Calculated properties

- scheelite-type rubidium pertechnetate: GGA-PBE mean atomic volume 19.9 Å3/atom; vs experiment: volume = 18.70 Å³/atom (diffraction)
- MgSi (space group P-1): GGA-PBEsol mean atomic volume 18.6 Å3/atom
- γ-CuTi-type ZrAg: r2SCAN meta-GGA mean atomic volume 20.0 Å3/atom; vs experiment: volume = 19.85 Å³/atom (diffraction)
- Li$_4$Cd$_2$SiGeO$_8$ (space group Pm): DFT-LDA mean atomic volume 10.9 Å3/atom
- HfNi$_2$Si$_2$ (space group I4/mmm): GGA-PBEsol mean atomic volume 13.2 Å3/atom
- Ta$_2$WSi$_6$ (space group C222): GGA-PBEsol mean atomic volume 14.0 Å3/atom
- SnGe4Si (space group P3m1): GGA-PBE mean atomic volume 25.2 Å3/atom
- Rb$_2$AgInBr$_3$Cl$_3$ (space group Fmm2): PET-MAD-S 1.6 (machine-learned potential) mean atomic volume 30.6 Å3/atom
- In4Ga2PSb5 (space group P3m1): GGA-PBEsol mean atomic volume 31.0 Å3/atom
- SrSi$_6$ (space group Cmcm): DFT-LDA mean atomic volume 18.6 Å3/atom
- In3AlGa2P3As3 (space group P31m): GGA-PBE mean atomic volume 25.0 Å3/atom
- GeSc$_2$S$_4$ (space group I-4m2): SevenNet-l3i5 (machine-learned potential) mean atomic volume 20.7 Å3/atom